DFT results

## Pt (110) (space group I4/mmm), 11.9 Å thick film
PBEsol results
workfunction: 5.7 eV
experimental value: Pt (Fm-3m): work function = 5.4 eV ((110) face)

## In5GaP5As (space group Cm), S_P defect (site 5 of 5), 1/15 substitution
r2SCAN results
remark: doubtful
substitution energy: 0.0 eV

## Nb4VMn5 (space group P4/mmm)
HISS results
calculated bandgap energy: 0.0 eV

## HfPdGe (space group P31m), Ga_Ge defect (next to 6 Hf and 3 Pd), 1/9 substitution
HSE06 results
DOS near EF (about ±0.4 eV): 0.324 states/eV per atom

## Pd3Au4Bi (space group I4/mmm), neutral Va_Bi defect, 32-site supercell, all Δμ = 0 relative to the elemental phases
r2SCAN+SOC results
remark: doubtful: it includes the strain energy of another functional's geometry
defect formation energy: 0.9 eV

## Pd2Sn (space group P-62m), (10-10) surface, 19.2 Å film
r2SCAN results
surface energy: 1.3 J m-2

## Ca2MgS3 (space group P-3m1), Zn substituting for Mg, 1 in 4
DD-r2SCANH results
calculated widest band gap in the vicinity of the Fermi level: 4.303 eV
calculated energy gap between occupied and unoccupied states: 4.303 eV

## Al3GaSbAs3 (space group R3m)
PET-MAD-S 1.6 (machine-learned potential) results
E_form: -0.5 eV atom⁻¹

## Pu2Rh2In (space group P4/mbm), (100) surface, 11.1 Å film
LDA results
remark: doubtful: it includes the strain energy of another functional's geometry
surface energy: 1.7 J m-2

## Nb3S4 (space group P63/m), La_Nb defect, 16.7% La substitution
revTPSS results
DOS near EF (about ±0.4 eV): 0.433 states/eV per atom

## TeSe (001) (space group P212121), 5.6 Å thick film
AM05 results
remark: doubtful: it includes the strain energy of another functional's geometry
surface energy: 0.1 J m-2

## ScHfZr2 (space group Pnma)
r2SCAN results
lattice parameter along the a axis: 5.631 Å
b lattice parameter: 5.079 Å
c-axis length: 13.03 Å
crystallographic density Dx: 7.234 g/cm^3
mean NN distance: 3.147 Å
shortest interatomic distance: 3.127 Å